DFT results

| crystal | space group | theory | result | measured |
|---|---|---|---|---|
| Ag3 Cl2 F1 | #139 | r2SCAN shifted to the HSE06 gap | calculated absorption onset energy minus bandgap 2.11 eV; energy at which direct absorption first reaches 10 per micrometre 4.60 eV; direct optical absorption coefficient α at λ = 589 nm 0.00 per μm; ideal solar cell efficiency η (thickness L = 0.5 μm, direct absorption) 0.0 % | - |
| cubic AgNbO₃ | - | DFT-r2SCAN | elastic modulus c11 425 GPa; elastic modulus c12 107 GPa; elastic modulus c44 63.3 GPa | - |
| ordered Ta₁.₈Nb₀.₂O₅ | #82 | DFT-r2SCAN | Pugh's ductility index (B/G) 2.42; compressional wave velocity 6.21 km/s; shear sound velocity 3.20 km/s; mean sound velocity vm 3.59 km/s; TD 447 K; minimum lattice thermal conductivity κ_min 1.2 W/(m·K) | - |
| Nb-Ru-Au compound Nb₃Ru₂Au | #123 | DFT-r2SCAN | niobium 4d density of states at the Fermi energy per eV per niobium atom 0.94; ruthenium 4d density of states at the Fermi energy per eV per ruthenium atom 0.51; gold 5d density of states at the Fermi energy per eV per gold atom 0.18 | - |
| La2Mg3Ag4 | Cmce | DFT-r2SCAN | calculated band gap 0.0 eV | - |
| Y5GaAl2 | I4/mcm | DFT-r2SCAN | DOS at EF 0.68 per eV per atom | - |
| TlAg2MnBr6 | R3 | r2SCAN+U+rVV10 | principal EFG component Vzz at the Tl site 6.46 ×10²¹ V/m²; quadrupole asymmetry parameter for thallium 0.01; principal EFG component Vzz at the Mn site 0.12 ×10²¹ V/m²; quadrupole asymmetry parameter for manganese 0.17; unsigned quadrupole coupling constant (QCC) of Mn 0.955 MHz; highest nuclear quadrupole resonance frequency of manganese 0.285 MHz | - |
| K3AuSn4 | Pmmn | DFT-r2SCAN | bulk modulus 17 GPa | - |
| Ba1 Cu1 La1 S2 Te1 | #63 | r2SCAN+rVV10 | heat of formation -1.8 eV atom⁻¹ | - |
| C₁₁H₁₀F₃IN₂O₃S | #2 | r2SCAN+rVV10 | closest C–H contact distance 1.08 Å; closest C–F contact distance 1.34 Å; closest C–N contact distance 1.34 Å; closest O–S contact distance 1.45 Å; closest N–I contact distance 2.25 Å | - |
| magnesium manganese selenide (MgMn₂Se₄) | #227 | DFT-r2SCAN | Mn atomic magnetic moment μ(Mn) 4.00 Bohr magnetons; Se atomic magnetic moment μ(Se) -0.10 Bohr magnetons | - |
| Au1 Cr2 H1 S4 | #187 | DFT-r2SCAN | unsigned quadrupole coupling constant (QCC) of H 0.028 MHz; highest nuclear quadrupole resonance frequency of hydrogen 0.021 MHz | - |
| Mo-Al compound MoAl₄ | #8 | DFT-r2SCAN | resistivity–mean free path product along the worst axis 71.3 ×10⁻¹⁶ Ω m² | - |
| Nb-Rh-Ga compound Nb₂RhGa₃ | #194 | DFT-r2SCAN | heat of formation -0.5 eV atom⁻¹ | - |
| magnesium palladium indium antimonide (Mg₂Pd₄InSb) | #166 | DFT-r2SCAN | 4d orbital population per Pd atom (occupied states) 9.5; barycentre of the filled part of the Pd 4d band referenced to the Fermi energy -3.34 eV; 5s orbital population per In atom (occupied states) 1.2; barycentre of the filled part of the In 5s band referenced to the Fermi energy -6.56 eV; 5p orbital population per In atom (occupied states) 2.6; barycentre of the filled part of the In 5p band referenced to the Fermi energy -3.37 eV | - |
| C₈H₆O₆Pb | #2 | r2SCAN+rVV10 | atomic volume 10 Å³ per atom | volume = 10.35 Å³/atom (293 K, diffraction) |
| Hf-Co-Pt compound HfCoPt₂ | #139 | DFT-r2SCAN | DOS at EF 0.41 per eV per atom | - |
| Ba2 Ge1 Te4 | #40 | r2SCAN+rVV10 shifted to the HSE06 gap | refractive index n (λ → ∞) 2.68; electronic contribution to the dielectric constant 7.20; refractive index at 589 nm 3.25; long-wavelength refractive-index anisotropy 0.101; double refraction for 589 nm light 0.170; energy at which direct absorption first reaches 1 per micrometre 2.11 eV | - |
| Sc4SbS3 | P63/mmc | DFT-r2SCAN | scandium 3d density of states at the Fermi energy per eV per scandium atom 0.94; antimony 5s density of states at the Fermi energy per eV per antimony atom 0.006; antimony 5p density of states at the Fermi energy per eV per antimony atom 0.14; sulfur 3p density of states at the Fermi energy per eV per sulfur atom 0.067 | - |
| Cr2 H6 In3 K1 O14 | #166 | DFT-r2SCAN | pressure coefficient of the band gap dE_g/dP -34.3 meV/GPa; calculated band-gap deformation potential dE_g/d ln V 1.38 eV; calculated change in the smallest direct energy gap per unit volumetric strain 1.38 eV; B 40.1 GPa | - |
| Mg-Cu compound Mg₃Cu₅ | #123 | DFT-r2SCAN | CIE L* 85; a* value 10; CIE 1976 b* coordinate -3; chroma (C*ab) 10 | - |
| barium copper silicide (BaCu₂Si₂) | #139 | DFT-r2SCAN | volume-normalised absorption cross-section of a small spherical particle in water over 400–700 nm 19 μm²/μm³; volume-normalised absorption cross-section of a small spherical particle in water over 700–1350 nm 10 μm²/μm³ | - |
| Mg-Hf-Rh compound Mg₂HfRh₃ | #164 | DFT-r2SCAN | heat of formation -0.8 eV atom⁻¹ | - |
| Mg2Pd3P2 | C2/m | DFT-r2SCAN | closest Pd–P contact distance 2.34 Å; closest Mg–P contact distance 2.76 Å | - |